Relaxed structures from a DFT study of La on C's site in Si2CN4 (Aea2)

They can include metastable forms and reference structures, such as a clean host or a free molecule. Learned potentials proposed many of the starting structures, and made any amorphous part.

A periodic cell (C11LaN48Si24, atomic moments summing to 0.7 μB), relaxed in r2SCAN with forces of up to 0.29 eV/Å left:
84
Lattice="10.9346 0 0 5.4673 -6.963 -7.2743 5.4673 6.963 -7.2743" pbc="T T T"
C 16.411 0.027 -14.337
N 13.788 -1.154 -11.873
C 13.669 0.045 -11.904
N 13.557 1.243 -11.855
N 18.969 1.194 -11.872
C 19.132 0.004 -11.59
N 19.375 -1.16 -11.455
Si 7.745 -4.011 -9.783
Si 11.424 2.821 -9.785
Si 13.181 -4.127 -9.738
Si 10.478 -2.795 -9.738
Si 15.924 -2.766 -9.714
N 10.88 1.224 -9.655
Si 16.963 2.882 -9.711
Si 14.175 4.067 -9.706
Si 8.758 4.247 -9.744
C 10.928 0.017 -9.592
N 10.968 -1.185 -9.487
C 16.393 0.063 -9.456
N 16.108 -1.106 -9.411
N 16.669 1.24 -9.443
N 11.683 -3.784 -8.963
N 17.186 -3.668 -8.999
N 14.42 -3.233 -8.963
N 8.969 -3.092 -8.973
N 12.954 3.072 -8.998
N 7.534 3.286 -8.985
N 10.268 3.841 -8.996
N 15.698 3.784 -8.935
N 12.81 0.843 -7.353
Si 12.979 2.53 -7.351
Si 6.086 -4.23 -7.343
Si 11.481 -4.117 -7.288
Si 14.257 -2.877 -7.29
Si 8.786 -2.753 -7.302
Si 7.729 2.883 -7.324
Si 10.429 4.174 -7.316
N 5.676 -5.822 -7.165
C 13.338 -0.222 -7.159
Si 15.704 3.788 -7.212
C 8.306 0.071 -7.098
N 8.195 1.271 -7.137
La 14.658 -6.482 -6.994
N 11.056 -5.734 -7.024
N 8.424 -1.126 -7.002
N 10.887 5.787 -7.037
N 13.824 -1.299 -6.916
N 13.052 -3.916 -6.553
N 7.586 -3.737 -6.567
N 15.761 -3.22 -6.572
N 11.599 3.178 -6.56
N 8.909 3.879 -6.56
N 10.319 -3.092 -6.537
N 14.364 2.98 -6.482
N 6.217 3.153 -6.548
N 15.075 5.155 -6.396
Si 14.362 4.2 -5.014
Si 7.7 -4.109 -4.904
Si 4.962 -2.808 -4.92
Si 10.42 -2.729 -4.854
Si 6.082 2.803 -4.859
Si 11.529 2.917 -4.856
Si 8.773 4.211 -4.876
Si 13.145 -4.125 -4.825
N 5.284 -1.175 -4.676
C 5.553 -0.005 -4.656
N 10.753 -1.099 -4.563
C 10.959 0.094 -4.582
N 5.844 1.161 -4.569
N 11.155 1.282 -4.532
N 6.189 -3.732 -4.154
N 13.038 3.335 -4.17
N 11.637 -3.71 -4.112
N 3.448 -3.152 -4.136
N 8.909 -3.141 -4.115
N 7.598 3.185 -4.128
N 4.851 3.726 -4.105
N 10.295 3.891 -4.131
C 8.127 -0.047 -2.315
C 2.815 0.116 -2.289
N 2.685 1.311 -2.308
N 8.263 -1.238 -2.185
N 2.968 -1.084 -2.229
N 8.069 1.163 -2.177

A periodic cell (C23LaN96Si48, charge +2, atomic moments summing to 0.6 μB), relaxed in r2SCAN:
168
Lattice="0 -13.9259 0 0 0 -14.5487 10.9346 -6.963 -7.2743" pbc="T T T"
N 10.818 -7.643 -21.543
N 10.244 -17.317 -21.079
Si 7.679 -17.991 -19.418
Si 10.438 -16.772 -19.428
Si 8.72 -9.675 -19.363
N 10.847 -15.124 -19.335
C 10.924 -13.915 -19.337
N 8.085 -5.689 -19.221
C 8.205 -6.884 -19.136
N 8.325 -8.078 -18.994
N 8.907 -17.04 -18.664
N 7.517 -10.71 -18.667
N 10.231 -10.091 -18.64
Si 8.748 -16.717 -16.979
Si 7.646 -11.095 -16.99
Si 4.903 -9.773 -16.952
Si 10.384 -9.767 -16.958
Si 6.029 -4.147 -16.992
N 5.662 -5.777 -16.758
N 8.383 -15.1 -16.677
C 8.192 -13.911 -16.739
N 7.996 -12.722 -16.738
N 5.201 -8.142 -16.65
C 5.437 -6.961 -16.734
C 10.932 -6.96 -16.684
N 10.753 -8.153 -16.642
N 7.532 -17.701 -16.232
N 10.257 -17.096 -16.229
N 6.127 -10.743 -16.226
N 3.373 -10.185 -16.204
N 8.859 -10.137 -16.23
N 4.786 -3.207 -16.226
Si 7.685 -18.077 -14.556
Si 10.406 -16.743 -14.558
N 0.128 -13.308 -14.632
Si 5.96 -11.122 -14.554
Si 8.694 -9.797 -14.561
Si 4.935 -16.785 -14.545
Si 0.474 -11.46 -14.499
Si 3.176 -9.864 -14.515
Si 2.15 -4.183 -14.527
N 5.242 -15.142 -14.303
C 5.425 -13.949 -14.324
N 5.587 -12.753 -14.299
C 2.529 -7.05 -14.27
C 8.211 -6.974 -14.31
N 2.321 -5.854 -14.254
N 8.07 -5.777 -14.297
N 10.771 -15.136 -14.249
N 2.71 -8.248 -14.238
N 8.374 -8.168 -14.245
N 6.171 -17.722 -13.799
N 8.905 -17.12 -13.787
N 2.012 -10.981 -13.807
N 7.471 -10.746 -13.798
N 4.724 -10.168 -13.801
N 10.208 -10.211 -13.824
N 0.685 -3.562 -13.798
N 3.431 -3.286 -13.81
Si 10.384 -9.861 -12.178
C 10.933 -6.981 -12.163
Si 8.748 -16.729 -12.122
Si 2.201 -11.189 -12.087
Si 7.647 -11.108 -12.128
Si 4.918 -9.791 -12.131
Si 0.482 -4.098 -12.147
Si 5.997 -4.146 -12.123
Si 3.242 -2.875 -12.146
N 10.8 -8.179 -12.027
N 0.066 -5.743 -12.042
N 2.846 -15.176 -11.948
C 2.703 -13.985 -11.862
C 8.249 -13.907 -11.876
N 8.064 -12.716 -11.854
N 5.298 -8.163 -11.877
C 5.475 -6.97 -11.894
N 8.45 -15.095 -11.834
N 5.67 -5.78 -11.845
N 2.556 -12.794 -11.721
N 7.508 -17.668 -11.369
N 10.257 -17.144 -11.35
N 0.689 -10.774 -11.365
N 6.153 -10.739 -11.361
N 3.408 -10.166 -11.388
N 8.886 -10.124 -11.377
N 2.017 -3.828 -11.392
N 4.758 -3.195 -11.383
Si 7.628 -17.945 -9.692
Si 10.446 -16.796 -9.669
Si 4.884 -16.698 -9.719
Si 0.539 -11.113 -9.684
Si 6.025 -11.076 -9.676
Si 3.272 -9.776 -9.712
Si 8.751 -9.727 -9.716
Si 2.18 -4.155 -9.71
N 5.221 -15.058 -9.501
C 5.483 -13.882 -9.456
N 2.91 -8.15 -9.472
N 8.586 -8.016 -9.544
C 2.734 -6.959 -9.471
C 8.161 -6.868 -9.502
N 0.179 -12.731 -9.377
N 5.755 -12.709 -9.352
N 10.929 -12.744 -9.406
N 2.563 -5.767 -9.408
N 7.956 -5.694 -9.407
N 4.793 -10.117 -8.951
N 10.333 -9.909 -8.96
N 0.664 -3.796 -8.965
N 3.385 -3.161 -8.959
N 6.133 -17.614 -8.944
N 8.905 -17.065 -8.947
N 2.06 -10.736 -8.95
N 7.55 -10.635 -8.931
Si 8.776 -16.701 -7.263
Si 2.232 -11.093 -7.284
Si 4.956 -9.735 -7.279
Si 0.523 -4.178 -7.302
Si 5.981 -4.068 -7.27
Si 3.228 -2.803 -7.28
Si 7.746 -10.996 -7.247
Si 10.458 -9.424 -7.214
C 5.481 -6.904 -7.055
N 2.825 -15.112 -7.001
N 8.601 -15.018 -7.031
C 2.72 -13.911 -7.032
C 8.39 -13.822 -7.037
N 2.596 -12.713 -6.979
N 8.204 -12.623 -7.003
N 5.319 -8.1 -7.032
C 0.016 -6.985 -7.029
N 0.201 -5.797 -7.012
N 5.657 -5.71 -7.03
N 7.488 -17.579 -6.533
N 0.705 -10.743 -6.537
N 6.199 -10.685 -6.529
N 3.444 -10.124 -6.523
N 8.917 -9.893 -6.534
N 2.017 -3.777 -6.52
N 4.746 -3.133 -6.52
Si 0.543 -11.078 -4.881
Si 6.007 -11.073 -4.862
Si 3.269 -9.78 -4.851
Si 2.183 -4.168 -4.857
Si 4.915 -16.716 -4.843
C 5.431 -13.895 -4.617
N 0.164 -12.766 -4.644
N 5.628 -12.707 -4.636
N 2.839 -8.18 -4.558
C 2.681 -6.986 -4.599
N 2.511 -5.793 -4.572
N 5.208 -15.081 -4.527
N 6.161 -17.663 -4.109
N 2.043 -10.776 -4.095
N 4.768 -10.134 -4.085
N 0.669 -3.781 -4.076
N 3.404 -3.209 -4.095
Si 2.209 -11.145 -2.433
Si 0.495 -4.168 -2.398
Si 3.275 -2.939 -2.417
N 2.651 -12.818 -2.281
C 2.895 -13.998 -2.232
La 0.176 -0.284 -2.158
N 2.779 -15.209 -2.129
N 0.019 -8.216 -2.119
C 0.007 -7 -2.15
N 0.627 -11.043 -1.683
N 2.031 -3.867 -1.674

A periodic cell (C11LaN48Si24, charge +3), relaxed in HSE06 with forces of up to 0.13 eV/Å left:
84
Lattice="10.9346 0 0 5.4673 -6.963 -7.2743 5.4673 6.963 -7.2743" pbc="T T T"
C 16.39 0.017 -14.315
N 10.837 0.012 -13.802
N 13.846 -1.206 -11.85
C 19.114 0 -11.881
N 19.042 1.195 -11.917
N 19.184 -1.196 -11.805
C 13.682 -0.02 -11.848
N 13.516 1.169 -11.806
Si 7.68 -4.129 -9.697
Si 13.093 -4.082 -9.685
Si 10.375 -2.764 -9.678
Si 15.87 -2.843 -9.694
Si 16.949 2.729 -9.703
Si 11.478 2.819 -9.68
Si 8.752 4.065 -9.691
Si 14.19 4.154 -9.707
N 16.334 -1.243 -9.405
N 10.656 -1.136 -9.384
C 10.924 0.031 -9.401
C 16.398 -0.045 -9.42
N 11.191 1.2 -9.353
N 16.461 1.159 -9.379
N 17.06 -3.907 -8.952
N 15.77 3.853 -8.966
N 11.601 -3.729 -8.936
N 8.869 -3.195 -8.922
N 14.362 -3.199 -8.933
N 7.504 3.148 -8.93
N 12.984 3.259 -8.925
N 10.254 3.79 -8.937
Si 6.008 -4.128 -7.255
Si 11.461 -4.13 -7.269
Si 14.195 -2.797 -7.263
Si 13.134 2.835 -7.261
Si 10.393 4.163 -7.26
N 5.658 -6.06 -7.236
Si 8.712 -2.832 -7.245
Si 7.677 2.781 -7.245
Si 15.851 4.074 -7.243
C 13.74 0.036 -7.051
N 11.117 -5.763 -7.032
N 13.933 -1.148 -7.023
C 8.124 -0.042 -6.99
N 7.949 1.145 -6.977
N 13.554 1.224 -7.025
N 10.721 5.797 -7.021
N 8.293 -1.23 -6.94
N 7.512 -3.872 -6.514
N 12.964 -3.738 -6.516
N 15.699 -3.262 -6.502
N 10.233 -3.178 -6.511
N 6.165 3.228 -6.488
N 11.625 3.199 -6.518
N 8.889 3.756 -6.511
N 14.347 3.84 -6.506
Si 13.153 -4.155 -4.86
Si 11.467 2.839 -4.862
Si 7.67 -4.186 -4.814
Si 10.406 -2.873 -4.849
Si 4.948 -2.821 -4.829
Si 5.968 2.825 -4.806
Si 8.724 4.131 -4.838
Si 14.177 4.179 -4.812
C 10.948 -0.031 -4.704
N 11.088 1.153 -4.652
N 5.326 -1.189 -4.628
C 5.442 0.007 -4.643
N 5.548 1.203 -4.598
N 10.838 -1.225 -4.468
N 6.162 -3.79 -4.082
N 11.629 -3.82 -4.087
N 3.423 -3.176 -4.09
N 8.887 -3.176 -4.09
N 12.979 3.144 -4.093
N 7.497 3.17 -4.086
N 10.235 3.736 -4.084
N 4.762 3.824 -4.08
N 8.68 -1.097 -2.153
C 2.865 -0.021 -2.206
C 8.2 0.036 -2.182
N 2.569 1.14 -2.183
N 2.79 -1.234 -2.137
N 7.922 1.184 -2.141
La 11.17 -0.563 -1.916

A periodic cell (C11LaN48Si24, charge +2, net moment 1 μB), relaxed in HSE06:
84
Lattice="10.9346 0 0 5.4673 -6.963 -7.2743 5.4673 6.963 -7.2743" pbc="T T T"
La 13.392 -0.127 -14.272
C 16.403 0.035 -14.326
N 18.931 1.239 -11.976
C 19.119 0.063 -11.876
N 13.799 -1.253 -11.834
N 19.302 -1.115 -11.732
N 13.478 1.108 -11.727
C 13.659 -0.074 -11.619
Si 7.626 -4.145 -9.734
Si 13.095 -4.132 -9.669
Si 15.878 -2.852 -9.667
Si 10.337 -2.795 -9.666
Si 11.481 2.808 -9.654
Si 16.881 2.835 -9.679
Si 8.732 4.068 -9.714
Si 14.186 4.201 -9.7
N 16.339 -1.219 -9.461
C 16.401 -0.013 -9.466
N 10.648 -1.165 -9.362
C 10.886 0.01 -9.389
N 11.131 1.185 -9.37
N 16.453 1.195 -9.443
N 14.326 -3.133 -8.956
N 17.027 -3.969 -8.944
N 11.574 -3.751 -8.94
N 8.818 -3.224 -8.922
N 7.497 3.147 -8.942
N 13.001 3.208 -8.935
N 10.24 3.783 -8.934
N 15.734 3.938 -8.945
Si 5.864 -4.543 -7.298
Si 11.436 -4.064 -7.268
Si 14.218 -2.782 -7.271
Si 7.607 2.79 -7.259
Si 13.22 2.9 -7.255
Si 10.403 4.139 -7.266
Si 15.9 4.474 -7.292
N 5.642 -6.319 -7.227
Si 8.594 -2.899 -7.248
N 5.7 6.255 -7.136
N 11.159 -5.759 -7.013
N 14.057 -1.102 -7.007
C 7.993 -0.081 -6.986
C 13.833 0.084 -7.004
N 7.866 1.123 -6.978
N 13.627 1.273 -6.955
N 10.509 5.854 -7.038
N 8.107 -1.285 -6.949
N 7.474 -4.127 -6.541
N 12.915 -3.641 -6.515
N 15.681 -3.424 -6.527
N 10.138 -3.217 -6.515
N 11.666 3.257 -6.523
N 6.151 3.416 -6.515
N 8.86 3.791 -6.518
N 14.376 4.018 -6.538
Si 13.097 -4.09 -4.862
Si 4.943 -2.867 -4.89
Si 10.356 -2.808 -4.852
Si 5.928 2.849 -4.875
Si 11.48 2.819 -4.867
Si 7.635 -4.19 -4.794
N 5.332 -1.212 -4.759
C 5.436 -0.01 -4.787
N 5.531 1.193 -4.781
Si 8.721 4.028 -4.8
Si 14.189 4.246 -4.829
C 10.916 0.006 -4.681
N 11.171 1.178 -4.668
N 10.67 -1.167 -4.645
N 6.136 -3.817 -4.071
N 11.591 -3.748 -4.084
N 3.421 -3.172 -4.109
N 8.854 -3.208 -4.095
N 7.463 3.122 -4.09
N 12.971 3.228 -4.112
N 10.236 3.734 -4.079
N 4.747 3.815 -4.071
C 2.757 -0.04 -2.416
N 2.632 1.148 -2.299
N 2.858 -1.221 -2.163
N 8.291 -1.149 -2.219
C 8.155 0.04 -2.171
N 8.004 1.224 -2.065

A periodic cell (C11LaN48Si24, charge +1), relaxed in HSE06:
84
Lattice="10.9346 0 0 5.4673 -6.963 -7.2743 5.4673 6.963 -7.2743" pbc="T T T"
La 13.21 -0.256 -14.261
C 16.382 0.039 -14.32
N 18.928 1.241 -11.969
C 19.125 0.065 -11.871
N 13.832 -1.256 -11.783
N 19.307 -1.112 -11.719
N 13.477 1.106 -11.705
C 13.681 -0.073 -11.611
Si 7.629 -4.138 -9.734
Si 13.098 -4.134 -9.667
Si 15.891 -2.859 -9.659
Si 10.34 -2.798 -9.666
Si 11.48 2.814 -9.657
Si 16.876 2.854 -9.669
Si 8.733 4.088 -9.715
Si 14.191 4.193 -9.7
N 16.324 -1.211 -9.466
C 16.401 -0.005 -9.468
N 10.661 -1.165 -9.369
C 10.889 0.012 -9.396
N 11.123 1.189 -9.373
N 16.47 1.202 -9.443
N 14.332 -3.141 -8.955
N 17.043 -3.952 -8.94
N 11.579 -3.75 -8.936
N 8.824 -3.215 -8.922
N 7.499 3.165 -8.94
N 12.999 3.207 -8.934
N 10.24 3.788 -8.933
N 15.726 3.939 -8.943
N 5.68 -6.319 -7.372
Si 5.846 -4.62 -7.299
Si 11.433 -4.071 -7.265
Si 14.225 -2.791 -7.268
Si 7.602 2.798 -7.256
Si 13.23 2.909 -7.253
Si 10.404 4.147 -7.262
Si 15.92 4.561 -7.284
Si 8.585 -2.91 -7.244
N 11.161 -5.759 -7.01
N 8.117 -1.28 -6.955
N 14.043 -1.106 -7.016
C 8.002 -0.077 -6.995
C 13.827 0.082 -7.011
N 7.875 1.128 -6.992
N 13.625 1.271 -6.962
N 10.518 5.851 -7.03
N 5.573 6.192 -6.951
N 7.474 -4.115 -6.541
N 12.913 -3.642 -6.512
N 15.681 -3.423 -6.533
N 10.142 -3.21 -6.516
N 11.667 3.256 -6.526
N 6.153 3.417 -6.516
N 8.864 3.787 -6.509
N 14.38 4.018 -6.542
Si 13.098 -4.088 -4.859
Si 4.946 -2.873 -4.902
Si 10.353 -2.81 -4.851
Si 11.489 2.824 -4.866
Si 5.934 2.856 -4.884
Si 7.635 -4.2 -4.809
N 5.327 -1.211 -4.76
C 5.441 -0.01 -4.79
N 5.547 1.192 -4.787
Si 8.729 4.032 -4.79
Si 14.2 4.252 -4.841
C 10.921 0.006 -4.682
N 11.184 1.176 -4.679
N 10.665 -1.164 -4.644
N 6.138 -3.815 -4.072
N 11.593 -3.742 -4.081
N 3.424 -3.17 -4.108
N 8.853 -3.214 -4.098
N 7.467 3.122 -4.088
N 12.976 3.243 -4.116
N 10.243 3.726 -4.074
N 4.749 3.807 -4.068
C 2.787 -0.02 -2.419
N 2.683 1.168 -2.368
N 2.865 -1.207 -2.163
N 8.276 -1.155 -2.238
C 8.149 0.034 -2.178
N 7.994 1.218 -2.071

A periodic cell (C11LaN48Si24, net moment 1 μB), relaxed in HSE06:
84
Lattice="10.9346 0 0 5.4673 -6.963 -7.2743 5.4673 6.963 -7.2743" pbc="T T T"
C 16.4 0.005 -14.365
La 10.963 -0.007 -12.53
N 19.395 -1.18 -11.964
N 13.464 1.193 -11.959
N 13.918 -1.158 -11.855
C 13.781 0.03 -11.922
C 19.043 -0.025 -11.929
N 18.856 1.155 -11.859
Si 7.665 -4.156 -9.724
Si 13.167 -4.138 -9.731
Si 10.413 -2.851 -9.733
Si 15.893 -2.823 -9.728
Si 11.464 2.848 -9.732
Si 16.919 2.824 -9.734
Si 8.71 4.137 -9.735
Si 14.209 4.158 -9.722
N 10.776 -1.19 -9.518
N 16.279 -1.191 -9.515
C 10.938 -0.001 -9.467
C 16.408 0 -9.537
N 11.102 1.188 -9.507
N 16.537 1.191 -9.527
N 11.647 -3.779 -8.98
N 17.104 -3.775 -8.983
N 8.906 -3.193 -8.994
N 14.37 -3.155 -8.985
N 7.506 3.16 -8.985
N 12.971 3.192 -8.993
N 10.229 3.778 -8.981
N 15.704 3.765 -8.985
Si 5.929 -4.146 -7.292
Si 11.478 -4.144 -7.306
Si 8.732 -2.822 -7.32
Si 14.198 -2.787 -7.308
Si 7.682 2.787 -7.31
Si 13.14 2.824 -7.319
Si 15.949 4.125 -7.298
Si 10.395 4.151 -7.308
N 11.09 -5.77 -7.053
N 8.388 -1.187 -7.087
N 13.651 -1.2 -7.091
C 8.303 0.006 -7.117
C 13.575 -0.005 -7.11
N 8.243 1.203 -7.106
N 13.472 1.188 -7.086
N 10.774 5.78 -7.066
N 5.296 -5.608 -6.864
N 5.681 5.578 -6.883
N 13.001 -3.805 -6.561
N 7.501 -3.748 -6.574
N 10.251 -3.178 -6.564
N 15.739 -2.971 -6.573
N 6.139 2.957 -6.57
N 11.624 3.193 -6.563
N 14.377 3.746 -6.575
N 8.874 3.809 -6.56
Si 7.667 -4.093 -4.915
Si 13.116 -4.137 -4.887
Si 4.927 -2.78 -4.882
Si 10.398 -2.802 -4.89
Si 6.018 2.768 -4.878
Si 11.478 2.82 -4.889
Si 8.755 4.138 -4.886
Si 14.216 4.099 -4.916
C 10.938 0.01 -4.659
N 10.739 -1.171 -4.643
N 11.137 1.19 -4.634
N 5.289 -1.189 -4.45
C 5.474 -0.005 -4.483
N 5.658 1.179 -4.437
N 4.808 3.798 -4.151
N 6.138 -3.806 -4.149
N 11.616 -3.762 -4.137
N 3.428 -3.226 -4.133
N 8.886 -3.172 -4.133
N 7.517 3.216 -4.131
N 12.988 3.193 -4.132
N 10.258 3.779 -4.135
N 2.87 -1.2 -2.244
N 8.359 -1.18 -2.194
C 2.715 -0.011 -2.246
C 8.231 0.012 -2.231
N 2.584 1.181 -2.22
N 8.079 1.2 -2.238

A periodic cell (C11LaN48Si24, charge -1), relaxed in HSE06 with forces of up to 0.12 eV/Å left:
84
Lattice="10.9346 0 0 5.4673 -6.963 -7.2743 5.4673 6.963 -7.2743" pbc="T T T"
C 16.405 0.026 -14.343
N 13.801 -1.138 -11.896
C 13.667 0.054 -11.927
N 13.548 1.245 -11.886
N 18.972 1.204 -11.854
C 19.131 0.013 -11.571
N 19.373 -1.139 -11.44
Si 7.745 -3.992 -9.793
Si 10.475 -2.803 -9.751
Si 11.43 2.816 -9.773
Si 13.184 -4.135 -9.726
Si 15.923 -2.755 -9.71
N 10.881 1.213 -9.691
Si 16.954 2.898 -9.693
Si 14.168 4.065 -9.69
Si 8.76 4.259 -9.738
C 10.924 0.013 -9.618
N 10.957 -1.183 -9.518
C 16.394 0.075 -9.466
N 16.685 1.24 -9.456
N 16.096 -1.085 -9.432
N 11.686 -3.775 -8.953
N 17.195 -3.639 -8.997
N 14.422 -3.23 -8.961
N 8.977 -3.1 -8.964
N 12.957 3.059 -8.982
N 7.528 3.315 -8.977
N 10.266 3.833 -8.986
N 15.68 3.775 -8.921
N 12.719 0.792 -7.406
Si 6.085 -4.232 -7.344
Si 11.483 -4.119 -7.281
Si 14.255 -2.879 -7.285
Si 8.787 -2.738 -7.3
Si 13.019 2.478 -7.324
Si 7.711 2.902 -7.316
Si 10.442 4.163 -7.307
N 5.739 -5.821 -7.197
C 13.281 -0.246 -7.195
N 8.194 1.282 -7.162
Si 15.633 3.77 -7.177
C 8.319 0.092 -7.12
N 10.873 5.793 -7.05
N 11.041 -5.74 -7.037
N 8.455 -1.098 -7.033
La 14.763 -6.546 -6.904
N 13.808 -1.296 -6.945
N 7.576 -3.69 -6.555
N 15.759 -3.209 -6.562
N 11.621 3.178 -6.557
N 8.917 3.872 -6.552
N 13.043 -3.904 -6.54
N 10.314 -3.096 -6.529
N 14.409 2.796 -6.452
N 6.212 3.162 -6.54
N 15.071 5.149 -6.38
Si 14.366 4.172 -5.081
Si 7.696 -4.094 -4.904
Si 4.959 -2.801 -4.913
Si 6.076 2.801 -4.861
Si 11.529 2.926 -4.857
Si 8.769 4.214 -4.872
Si 13.144 -4.13 -4.814
Si 10.419 -2.723 -4.847
N 5.282 -1.165 -4.673
C 5.57 -0.005 -4.65
N 10.747 -1.085 -4.574
C 10.956 0.102 -4.587
N 5.889 1.145 -4.563
N 11.155 1.283 -4.543
N 13.027 3.362 -4.174
N 6.191 -3.719 -4.141
N 11.637 -3.692 -4.097
N 3.445 -3.144 -4.129
N 8.911 -3.142 -4.105
N 7.593 3.197 -4.116
N 4.833 3.692 -4.098
N 10.288 3.89 -4.125
C 8.136 -0.045 -2.276
C 2.814 0.129 -2.304
N 2.678 1.316 -2.348
N 8.259 -1.233 -2.188
N 2.976 -1.065 -2.235
N 8.077 1.159 -2.151

A periodic cell (C11LaN48Si24, charge -2, net moment 1 μB), relaxed in HSE06:
84
Lattice="10.9346 0 0 5.4673 -6.963 -7.2743 5.4673 6.963 -7.2743" pbc="T T T"
C 16.42 0.029 -14.32
N 13.848 -1.123 -11.889
C 13.702 0.07 -11.897
N 18.98 1.152 -11.916
N 13.576 1.261 -11.836
C 19.146 -0.024 -11.584
N 19.358 -1.173 -11.386
Si 7.758 -4.008 -9.759
Si 13.215 -4.204 -9.7
Si 10.497 -2.804 -9.719
Si 15.933 -2.773 -9.682
N 10.925 1.23 -9.679
Si 11.47 2.84 -9.747
Si 16.967 2.881 -9.661
Si 8.771 4.233 -9.714
C 10.938 0.029 -9.603
Si 14.198 4.182 -9.644
N 10.94 -1.167 -9.497
N 16.112 -1.1 -9.416
C 16.42 0.057 -9.439
N 16.723 1.219 -9.418
N 17.213 -3.641 -8.966
N 12.988 3.104 -8.962
N 10.282 3.834 -8.96
N 11.713 -3.755 -8.929
N 14.435 -3.23 -8.94
N 8.996 -3.12 -8.934
N 7.551 3.284 -8.948
N 15.708 3.757 -8.89
N 12.736 0.814 -7.412
Si 6.068 -4.232 -7.304
Si 11.515 -4.117 -7.269
Si 14.273 -2.869 -7.269
Si 8.805 -2.762 -7.27
Si 13.046 2.501 -7.318
Si 7.727 2.89 -7.282
Si 10.459 4.165 -7.281
N 5.651 -5.792 -7.16
C 13.284 -0.23 -7.195
La 14.655 -6.632 -7.122
C 8.336 0.076 -7.084
N 8.201 1.267 -7.114
Si 15.648 3.773 -7.148
N 11.071 -5.74 -7.018
N 8.483 -1.113 -7.016
N 10.863 5.798 -7.014
N 13.795 -1.286 -6.941
N 13.069 -3.899 -6.517
N 7.59 -3.707 -6.526
N 10.333 -3.115 -6.5
N 15.79 -3.132 -6.539
N 6.233 3.17 -6.513
N 11.646 3.188 -6.532
N 8.937 3.862 -6.526
N 14.429 2.785 -6.428
N 15.089 5.135 -6.325
Si 14.389 4.166 -5.043
Si 7.724 -4.071 -4.863
Si 4.97 -2.784 -4.878
Si 13.168 -4.168 -4.802
Si 10.45 -2.739 -4.818
Si 6.101 2.809 -4.836
Si 11.547 2.914 -4.834
Si 8.785 4.212 -4.843
N 10.866 -1.113 -4.578
C 5.555 0.002 -4.599
C 11.004 0.083 -4.58
N 5.884 1.149 -4.596
N 5.229 -1.151 -4.548
N 11.152 1.272 -4.538
N 6.214 -3.694 -4.116
N 11.658 -3.733 -4.072
N 3.463 -3.186 -4.099
N 8.933 -3.102 -4.076
N 7.61 3.205 -4.091
N 13.047 3.326 -4.145
N 4.853 3.68 -4.061
N 10.308 3.883 -4.102
C 8.154 -0.045 -2.574
C 2.808 0.105 -2.273
N 2.682 1.293 -2.3
N 2.955 -1.093 -2.219
N 8.068 1.141 -2.064
N 8.424 -1.155 -1.978

A periodic cell (C11LaN48Si24, net moment 1 μB), relaxed in HSE06 with forces of up to 0.22 eV/Å left:
84
Lattice="10.9346 0 0 5.4673 -6.963 -7.2743 5.4673 6.963 -7.2743" pbc="T T T"
C 16.406 0.028 -14.342
N 13.801 -1.147 -11.894
C 13.666 0.045 -11.913
N 13.54 1.236 -11.863
N 18.978 1.188 -11.886
C 19.144 0.005 -11.601
N 19.385 -1.149 -11.462
Si 7.741 -4.019 -9.775
Si 11.424 2.83 -9.781
Si 13.182 -4.125 -9.732
Si 10.476 -2.789 -9.733
Si 15.925 -2.77 -9.71
N 10.905 1.224 -9.653
Si 16.967 2.87 -9.711
Si 14.182 4.072 -9.708
Si 8.752 4.246 -9.741
C 10.931 0.024 -9.586
N 10.947 -1.173 -9.489
C 16.396 0.057 -9.464
N 16.67 1.227 -9.456
N 16.116 -1.106 -9.426
N 11.687 -3.771 -8.959
N 17.186 -3.665 -8.993
N 14.424 -3.236 -8.958
N 8.974 -3.11 -8.967
N 12.952 3.097 -8.993
N 7.534 3.28 -8.981
N 10.261 3.841 -8.991
N 15.698 3.766 -8.937
N 12.834 0.854 -7.355
Si 12.974 2.539 -7.353
Si 6.075 -4.228 -7.335
Si 11.485 -4.118 -7.287
Si 14.261 -2.87 -7.287
Si 8.782 -2.76 -7.3
Si 7.728 2.872 -7.321
Si 10.422 4.176 -7.313
N 5.651 -5.806 -7.163
C 13.345 -0.213 -7.167
Si 15.711 3.763 -7.216
C 8.299 0.064 -7.099
N 8.177 1.256 -7.132
La 14.662 -6.453 -7.001
N 11.072 -5.742 -7.04
N 8.428 -1.126 -7.019
N 10.858 5.796 -7.045
N 13.819 -1.288 -6.939
N 13.055 -3.909 -6.55
N 7.58 -3.731 -6.56
N 15.765 -3.195 -6.564
N 11.602 3.193 -6.554
N 8.908 3.864 -6.555
N 10.315 -3.103 -6.535
N 14.363 2.982 -6.476
N 6.22 3.153 -6.536
N 15.032 5.112 -6.404
Si 14.355 4.195 -4.995
Si 7.697 -4.109 -4.902
Si 4.96 -2.797 -4.912
Si 10.423 -2.732 -4.855
Si 11.524 2.912 -4.854
Si 8.773 4.211 -4.874
Si 13.149 -4.129 -4.823
Si 6.082 2.804 -4.848
N 5.272 -1.161 -4.655
N 10.759 -1.099 -4.574
C 5.539 0.003 -4.641
C 10.968 0.088 -4.591
N 5.827 1.165 -4.567
N 11.168 1.269 -4.553
N 13.029 3.338 -4.161
N 6.191 -3.719 -4.148
N 11.64 -3.71 -4.109
N 3.448 -3.156 -4.132
N 8.915 -3.149 -4.114
N 7.595 3.194 -4.12
N 4.853 3.733 -4.102
N 10.289 3.878 -4.124
C 8.148 -0.041 -2.308
C 2.793 0.107 -2.288
N 2.667 1.296 -2.319
N 8.306 -1.222 -2.185
N 2.939 -1.088 -2.229
N 8.07 1.162 -2.183
